{"compound": "rhombohedral KNbO3", "space_group": "R3m, No. 160", "system": "under uniaxial strain of -1% in the [0001] direction", "method": "PET-MAD-S 1.6 (machine-learned potential)", "average volume per atom [Å³ per atom]": 13.0, "measured": "unstrained KNbO3 (P4mm): volume = 12.98 Å³/atom (diffraction)"}
{"compound": "hexagonal Cu2AlSn", "space_group": "P-6m2, No. 187", "method": "PBE", "average band velocity magnitude at EF [10⁵ m/s]": 10.88}
{"compound": "CaMg4Fe", "space_group": "Pmma", "method": "PBE", "a-axis length [Å]": 8.790, "b [Å]": 4.208, "c-axis lattice parameter [Å]": 7.625}
{"compound": "monoclinic Mg2Cd6S3Se5", "space_group": "Cm, No. 8", "system": "biaxially strained by -2% in the (001) plane", "method": "PBE", "hole conductivity effective mass (directional harmonic mean) [m_0]": 0.341, "energy relative to the unstrained structure [meV/atom]": 4.977, "direction-averaged in-plane stress σip (positive for tension) [GPa]": -1.346}
{"compound": "monoclinic Sn3GeO4", "space_group": "C2/m, No. 12", "system": "3 GPa", "method": "PBE0@PBE", "theoretical energy band gap [eV]": 2.82}
{"compound": "tetragonal Ba3ZrTi2O9", "space_group": "P4mm, No. 99", "system": "10 GPa", "method": "PBE0", "theoretical energy band gap [eV]": 4.06}
{"compound": "hexagonal ZrN", "space_group": "P6_3/mmc, No. 194", "system": "under uniaxial strain of +0.5% in the [0001] direction", "method": "PET-OMat-S (machine-learned potential)", "average volume per atom [Å³ per atom]": 12.2, "measured": "unstrained ZrN (Fm-3m): volume = 11.99 Å³/atom (diffraction)"}
{"compound": "tetragonal Cu2CdSiSe4", "space_group": "I-4, No. 82", "system": "under uniaxial strain of +1% in the [001] direction", "method": "PBEsol", "hole conductivity effective mass (directional harmonic mean) [m_0]": 0.154, "energy relative to the unstrained structure [meV/atom]": 0.279, "stress along the uniaxial loading direction (positive for tension) [GPa]": 0.431}
{"compound": "VS2", "system": "sheet", "method": "PW91", "remark": "doubtful", "electronic density of states near the Fermi level (within about 0.2 eV) [states/eV per atom]": 0.755, "maximum atom-resolved spin moment [Bohr magnetons]": 0.185}
{"compound": "wurtzite BP", "space_group": "P63mc", "method": "rev-vdW-DF2", "shear modulus (VRH average) [GPa]": 162.8, "isotropic Young's modulus in the Voigt–Reuss–Hill (VRH) scheme [GPa]": 367.4, "energy per atom referenced to the P63/mmc structure [meV/atom]": -414.7, "Poisson's ratio from the Hill-averaged bulk and shear moduli": 0.128, "HV (empirical estimate) [GPa]": 24.59, "measured": "BP (F-43m): shear modulus = 136 GPa, Young's modulus = 324 GPa, Poisson's ratio = 0.15 (polycrystal, derived from nanoindentation modulus and X-ray bulk modulus), Knoop hardness = 3600 kgf/mm²"}
{"compound": "cubic Na3GaF6", "space_group": "Fm-3m, No. 225", "method": "AM05", "remark": "doubtful", "hole conductivity effective mass (directional harmonic mean) [m_0]": 3.226}
{"compound": "w-BAs", "method": "revTPSS", "formation enthalpy [eV per atom]": 0.00}
{"compound": "orthorhombic Mo2S3Se", "space_group": "Pmn2_1, No. 31", "method": "PBE+D3(BJ)", "theoretical energy band gap [eV]": 0.71, "measured": "Mo2S3Se (alloy, P63/mmc): optical gap = 1.79 eV (1 layer, photoluminescence)"}
{"compound": "tetragonal Zr2FeBiTe2", "space_group": "P-4m2, No. 115", "system": "biaxially strained by +1.5% in the (001) plane", "method": "MACE-MPA-0 (machine-learned potential)", "energy relative to the unstrained structure [meV/atom]": 3.985, "direction-averaged in-plane stress σip (positive for tension) [GPa]": 1.787}
{"compound": "cubic AlF3", "system": "biaxially strained by +2% in the (001) plane", "method": "r²SCAN+D3(BJ)", "electron effective mass m* [m_0]": 0.55}
{"compound": "tetragonal SrCa6Sn", "space_group": "P4/mmm, No. 123", "method": "SCAN", "remark": "doubtful: the k-mesh, or the interpolation on it, may be too coarse", "electronic density of states near the Fermi level (within about 0.2 eV) [states/eV per atom]": 0.757}